DFT results

formula	space group	system	functional	remark	result	experimental value
Li4UO5	I4/m	(110) slab, film 4.7 angstroms in thickness	r2SCAN+SOC	-	electron affinity 3.1 eV	-
Mo2RuTe4	P1	neutral tellurium on the molybdenum site (Te_Mo) (site 3 of 4), relative to the pure elements, supercell of 28 atoms	HSE	doubtful: it includes the strain energy of another functional's geometry	formation energy 3.9 eV	-
TaTi5Fe2	P-4m2	-	r²SCAN	-	formation energy 0.1 eV per atom	-
Ba3SrPd2Au	R3m	-	PET-OMAD-S (machine-learned potential)	-	bulk modulus 31 GPa	-
ordered LiBiSe0.25S0.75	Cm	-	LAK	doubtful: it includes the strain energy of another functional's geometry	formation energy -0.8 eV per atom	-
beta-lead(II) oxide	-	-	rev-vdW-DF2	-	volume 20 Å³ per atom	volume 19.22 Å³/atom (diffraction)
Hf3Ni2SiGe3	Cm	-	r²SCAN	-	formation energy -0.6 eV per atom	-
Ag4Cu	C2/m	(001) slab, film 11.4 angstroms in thickness	HSE	-	calculated band gap 0.0 eV	-
trichromium silicide (Cr3Si)	Pm-3n	substitutional hafnium on the chromium site (Hf_Cr), substituted fraction x = 1/24	r2SCAN-L	doubtful: it includes the strain energy of another functional's geometry	substitution energy 1.3 eV	-
Ta3CN2	P-6m2	substitutional sulfur on the nitrogen site (S_N) (site 1 of 2), substituted fraction x = 1/16	HISS	-	density of states within about 0.4 eV of the Fermi level 0.243 states/eV per atom	-
AgZn2GaSe4	I-42m	substitutional tin on the gallium site (Sn_Ga), substituted fraction x = 1/4	r²SCAN	-	lattice constant a 5.836 Å; lattice constant c 11.44 Å; mean distance from the doped site to its 4 nearest neighbours 2.684 Å; change in volume per atom 2.479 %	-
TiMo3Se2Te6	P3m1	substitutional chlorine on the tellurium site (Cl_Te) (site 1 of 6), substituted fraction x = 1/18	BEEF-vdW	doubtful: it includes the strain energy of another functional's geometry	substitution energy 0.1 eV	-
monocalcium aluminate (CaAl2O4)	P21/m	substitutional molybdenum on the calcium site (Mo_Ca), substituted fraction x = 1/4	r2SCAN+D3(BJ)-ATM	-	net spin moment of the cell 4 μB; largest spin moment on one atom 2.407 μB	-
Hf2RuPdBi2	I-42d	(010) surface, 9.0 Å film	LDA	doubtful: it includes the strain energy of another functional's geometry	surface energy 1.6 J/m²	-
Pt5SnSb	P4/mmm	neutral platinum monovacancy (V_Pt) (10-fold site), relative to the pure elements, supercell of 28 atoms	rev-vdW-DF2	doubtful: it includes the strain energy of another functional's geometry	formation energy 0.3 eV	-
CdSiP2	I-42d	-	HSE	-	lattice constant a 5.694 Å; lattice constant c 10.49 Å; density 3.956 g/cm³; mean distance to the nearest neighbour 2.333 Å; shortest distance between two atoms 2.255 Å	a = 5.679, c = 10.431 Å (chalcopyrite, 298 K), density 4 g/cm³ (chalcopyrite)
SbSeCl	-	2D form	HSE	doubtful	electron affinity 4.4 eV	-
MgZnGaPN4	Pc	-	r2SCAN+D3(BJ)-ATM	-	mean electron effective mass 0.32 electron masses	-
TaVCrC2	R3m	substitutional silicon on the carbon site (Si_C) (next to 3 Ta and 3 V), substituted fraction x = 1/14	HSE	-	substitution energy 3.3 eV	-
VSe5	-	2D form	HSE	doubtful: this k-mesh is coarse for a metal	work function 4.4 eV	-
Ba2BiNbO6	C2/m	(010) slab, film 9.0 angstroms in thickness	r2SCAN+rVV10	-	ionization potential 4.3 eV	-
La3AuGa3Ge2	P31m	substitutional zinc on the gold site (Zn_Au), substituted fraction x = 1/6	r²SCAN	doubtful: the cells may differ in a second way, such as a distortion that only some of them made, so their differences needn't come from the stated change	density of states within about 0.4 eV of the Fermi level 0.433 states/eV per atom	-
ordered Cd0.6Hg0.4Se0.4Te0.6	Cm	-	GGA-PBEsol	without LO-TO splitting	highest zone-center phonon frequency 180 cm⁻¹	-
Cs2Ga2As2O	C2/m	(110) slab, film 11.4 angstroms in thickness	HSE	-	ionization potential 3.3 eV	-